Calculated properties

MACE-MPA-0 (machine-learned potential) predicts that Ti2NiCu [No. 11] (uniaxial strain ε = +1.5% along [001]) has an E_strain of 1.599 meV atom⁻¹ and a σ_uniaxial (tensile > 0) of 2.429 GPa.
Experimentally, unstrained NbOCl3 (P42/mnm) has a volume of 23.40 Å³/atom (diffraction). r2SCAN+D3(BJ) gives NbOCl3 [P42/mnm] (-3.6% biaxial strain in the (001) plane) an atomic volume of 21.1 Å3/atom.